Within r2SCANh, AgNaF4 [I4/mcm] is found to have a cell volume per atom of 13.1 Å³ per atom. In the lab, it shows a volume of 13.50 Å³/atom (diffraction).
GaSe [Pbca] was studied in vdW-DF-cx, where its cell volume per atom equals 22.6 Å³ per atom. In the lab, GaSe (P63/mmc) shows a volume of 24.13 Å³/atom (diffraction).
Within HSE06+D3, CuOsTi4 [Cmmm] is found to have a mass per unit volume of 8.61 g/cm³.
CoTiO3 [R3c] was studied in r2SCAN+U, where its largest altermagnetic splitting between spin-up and spin-down bands equals 0.19 eV, its average altermagnetic (AM) splitting of opposite-spin bands equals 0.032 eV and its stabilization energy of the best altermagnetic state over the best non-altermagnetic state equals 3.6 meV per magnetic atom.
Within AFQMC on cohesion (with the RPA's size correction), ZrMgO3 [R3c] is found to have an E_coh (AFQMC) of 6.62 eV atom⁻¹ and a proportion of the cohesion energy arising from correlation effects of 31 %.
Cu2BeO3 [P-4m2] was studied in r2SCAN+U, where its maximum local magnetic moment equals 0.58 μB, its spontaneous magnetization equals 0.00 T and its energetic preference for ferromagnetism over the lowest-lying alternative ordering equals -38 meV per magnetic atom.
AlFe2B2 [I41/amd] was studied in DFT (r2SCAN), where its modulus of elasticity in shear equals 156 GPa and its modulus of elasticity in tension equals 382 GPa. When AlFe2B2 (Cmmm) is measured, the shear modulus is 107.7 GPa (298 K, mechanical resonance) and the Young's modulus is 264.5 GPa (298 K, mechanical resonance).
Within r2SCAN+rVV10, Ni4Pd [Immm] is found to have a net spin moment of 0.68 μ_B/atom.
Within r2SCAN+U, an orthorhombic GaFeO3(010) slab is found to have an ionization energy of 6.80 eV.
Cu4BaN2 [P1] was studied in DFT (r2SCAN), where its maximum local magnetic moment equals 0.20 μB, its spontaneous magnetization equals 0.02 T, its magnitude of the spin polarisation P at the Fermi energy equals 11 % and its energetic preference for ferromagnetism over the lowest-lying alternative ordering equals -23 meV per magnetic atom.
Co5Mo6Si7 [C2/m] was studied in DFT (r2SCAN), where its net spin moment equals 0.00 μ_B/atom.
Within DFT (r2SCAN), ScAg8K5F32 [P422] is found to have a modulus of elasticity in shear of 12 GPa and a modulus of elasticity in tension of 32 GPa.
Within DFT (r2SCAN), BaY2Mg2C3 [P4/mmm] is found to have a cell volume per atom of 20.9 Å³ per atom.
a BiCs3Te3(110) slab [P213] was studied in r2SCAN+rVV10, where its E_surf equals 0.23 J/m².
CuOHBr [P21/c] was studied in HSE06+D3, where its cell volume per atom equals 14.6 Å³ per atom.
The (113) surface of LiFeCo2 [P4/mmm] was studied in DFT (r2SCAN), where its WF equals 2.97 eV.